[DFT-r2SCAN] Ca5Ir3O12 (P-62m), dilute Pt solute (remark: it replaces Ir): enthalpy of dissolution per solute atom at saturation = -0.27 eV, ΔV on adding the solute = 0.6 Å³ per solute atom
[DFT-r2SCAN] (100)-oriented cubic ScF3 surface (Pm-3m), outermost layer half a layer of F, subsurface ScF2, from the bulk band edges: electron affinity χ = 3.99 eV
[r2SCAN+rVV10] monoclinic ScTe5 (Cm): stacking period per layer in the parent crystal = 8.51 Å, shortest interlayer contact = 3.75 Å
[r2SCAN with HSE06 band edges] scheelite ZrGeO4, O self-interstitial (O_i): (+/2+) level relative to the valence band maximum = 0.78 eV, (+/2+) level's depth below the conduction band minimum = 5.00 eV, (0/+) level relative to the valence band maximum = 1.11 eV, (0/+) level's depth below the conduction band minimum = 4.67 eV, (2−/0) level relative to the valence band maximum = 2.82 eV, (2−/0) level's depth below the conduction band minimum = 2.96 eV
[DFT-HSE06] Y3Mg2TiS8 (R-3m), (0001) surface, ending in half a plane of Ti over Mg, from the bulk band edges: electron affinity χ = 3.24 eV
[DFT-HSE06] (10-10)-oriented trigonal BaCu2GeS4 surface (P3_121), outermost layer half a layer of S, subsurface Ge, from the bulk band edges: electron affinity χ = 2.93 eV
[r2SCAN+U] (11-3)-oriented monoclinic Y2CuFeO6 surface (P2_1/c), outermost layer O, subsurface 3 O: filled surface-state level above Ev = 0.26 eV, onset of empty surface states below the bulk CB edge = 0.11 eV, mean in-plane tensile surface stress = 2.4 N/m
[DFT-HSE06] (101)-oriented ramsdellite TiO2 surface, outermost layer O, subsurface TiO, from the bulk band edges: VBM depth below vacuum = 8.74 eV; vs measured: TiO2 (I41/amd): ionisation energy = 8.07 eV ((101) face, photoelectron spectroscopy)
[DFT-HSE06] Sr3CaO4 (Cmmm), N on O's site, site 4h at 0.26 0 0.5: (0/+) level relative to the valence band maximum = 0.99 eV, (0/+) level's depth below the conduction band minimum = 3.83 eV, (−/0) level relative to the valence band maximum = 2.48 eV, (−/0) level's depth below the conduction band minimum = 2.33 eV
[DFT-r2SCAN] orthorhombic Ru7IrO16 (Immm), isolated Ge solute atom (remark: it replaces Ru; with a chemical potential of -1.38 eV for the replaced atom): impurity solution energy relative to its pure element = -2.94 eV
[r2SCAN with HSE06 band edges] rhombohedral ordered Ga0.5Al0.5P (R3m), P self-interstitial (P_i): (+/2+) level relative to the valence band maximum = 0.07 eV, (+/2+) level's depth below the conduction band minimum = 2.19 eV, (0/+) level relative to the valence band maximum = 0.80 eV, (0/+) level's depth below the conduction band minimum = 1.47 eV, (−/0) level relative to the valence band maximum = 1.12 eV, (−/0) level's depth below the conduction band minimum = 1.14 eV
[r2SCAN with HSE06 band edges] icosahedral boron arsenide (B6As), Sn dopant on an As site (SnAs), in the growth that favours it most (remark: further charges may be stable): E_form (EF at midgap) = 1.86 eV
[r2SCAN+rVV10 with HSE06 band edges] orthorhombic Ca5Sn2As6 (Pbam), antisite Sn on the As sublattice (SnAs), site 4g at 0.13 0.8 0, in the growth that favours it most: E_form (EF at midgap) = 0.80 eV
[r2SCAN with HSE06 band edges] rhombohedral Ba2Mg(BO3)2 (R-3m), O-site vacancy (VO): spectral width of the emission at T = 300 K (e⁻ capture, initial q = +1) = 0.78 eV
[DFT-r2SCAN] (100)-oriented monoclinic RbCuCl3 surface (C2/c), outermost layer RbCl, subsurface Cl: outward displacement of the outermost Cl atoms relative to the slab centre = 0.00 Å, outward displacement of the outermost Rb atoms relative to the slab centre = -0.29 Å
[r2SCAN+rVV10 with HSE06 band edges] cubic Au3NbTe4 (P-43m), H in an interstitial position (H_i): ZPL position for electron capture by a center of charge +1 = 1.10 eV, relaxation energy for electron capture in charge state +1 = 0.46 eV, mean phonon energy of the q → q − 1 electron-capture transition with q = +1 = 33 meV, lower limit of the Huang-Rhys parameter for electron capture at q = +1 = 13.8, classical activation energy for non-radiative electron capture by a centre of charge +1 = 0.23 eV, vertical emission energy for radiative electron capture by the +1 state = 0.64 eV